First-principles data

* LiSi2N3 (Cmc21), Sb substituting for Si, 1 in 12: DFT-LDA calculated largest spacing between adjacent energy levels near the Fermi level 1.938 eV, calculated energy separation between the highest filled and lowest empty states 0.159 eV; vs measured: undoped LiSi2N3 (Cmc21): band gap = 6.4 eV (powder)
* Ge2Si9Sn (#157): r2SCAN meta-GGA harmonic average of the effective mass of holes over crystal directions 0.205 m₀, G_Hill 61.05 GPa, Hill Young's modulus EH 148.2 GPa, Γ-point frequency of the computational cell's topmost phonon branch 483.4 1/cm, energy relative to the composition-weighted average of SnSi3 and GeSi3 in their P3m1 forms -2.913 meV per atom, Poisson's ratio from the Hill-averaged bulk and shear moduli 0.213
* 3R-MoSe2 (R3m), sheet, 4 layers: PET-OMAD-S+D3(BJ) (machine-learned potential) cleavage energy 0.91 J m-2
* Ba3K3Rb2 (#51), neutral V_Rb defect (14-fold site), 32-atom simulation cell: DFT (PBEsol) mean outward relaxation of the nearest neighbours around the defect -0.087 Å, largest host-atom relaxation distance 0.641 Å
* Be2CaGe2 (#129): DFT-LDA DOS near EF (about ±0.2 eV) 0.142 states/eV per atom
* Cr3Si-type trimolybdenum silicide, As_Si defect, 1 out of 8: r2SCAN meta-GGA substitutional energy 1.15 eV
* (100)-oriented HgMg4Te5 surface (#82), slab thickness = 15.3 Å: RPBE (remark: doubtful: it includes the strain energy of another functional's geometry) surface energy 0.51 J m-2
* Zr5CN4 (C2/m), (100) surface, 14.0 Å film: r2SCAN meta-GGA (remark: doubtful: it includes the strain energy of another functional's geometry) surface energy 2.68 J m-2
* La2YLuO6 (Cm): DFT (PBE) me* 1.45 m₀
* CaMnO3 (Pnma): LAK (remark: not the ground state) maximum local spin moment 2.840 μ_B; vs measured: ordered moment = 2.7 μB (perovskite, for Mn, 97% of Mn as Mn4+)
* CHfN2Ti2 (#156), neutral V_Hf defect, 24-atom simulation cell: DFT-LDA DOS near EF (about ±0.4 eV) 0.266 states/eV per atom
* (11-20)-oriented CGe2Si3 surface (#156), slab thickness = 5.5 Å: DFT (PBEsol) WF 4.86 eV
* Ti2SiGe, (100) film, about 7 Å thick (on the ordered crystal's own axes): DFT (PBEsol) WF 3.99 eV
* AlMoTi2 (#225), neutral V_Al defect, 32-site supercell, all Δμ = 0 relative to the elemental phases: DFT (PBE) (remark: doubtful: it includes the strain energy of another functional's geometry) formation energy 2.80 eV
* tantalum pentoxide (Ta2O5) (#59): DFT (PBE) volume 14.2 A^3/atom; vs measured: Ta2O5 (Pmmm): volume = 12.73 Å³/atom (diffraction)
* Al6TaTi (#65), Sc_Ti defect, 1 out of 4: DFT (PBEsol) substitutional energy 0.19 eV
* (110)-oriented S4SnZr surface (#74), slab thickness = 7.7 Å: DFT (PBEsol) calculated min. direct gap 0.919 eV
* (100)-oriented Co2MoSi2Ti surface (#31), slab thickness = 7.2 Å: revPBE DOS near EF (about ±0.2 eV) 0.970 states/eV per atom
* (100)-oriented GeO4Sn surface (#65), slab thickness = 12.9 Å: SCAN (remark: doubtful: it includes the strain energy of another functional's geometry) surface energy 1.37 J m-2
* HfN2Zr (#187): DFT (PBEsol) B0 275 GPa
* BiGaNi2 (#31): DFT (PBE) formation energy from the elements -0.12 eV/atom
* PdPtTe4 (#14): DFT (PBEsol) volume 23.8 A^3/atom
* Si2TiZr (#26): DFT (PBEsol) lattice parameter along the a axis 3.699 Å, lattice constant b 5.137 Å, lattice constant c 6.737 Å, crystallographic density Dx 5.065 g/cm³, average nearest-neighbour interatomic distance 2.528 Å, closest atom–atom distance 2.420 Å
* CoPt3Si4 (#8): DFT (PBEsol) calculated band gap Eg 0.00 eV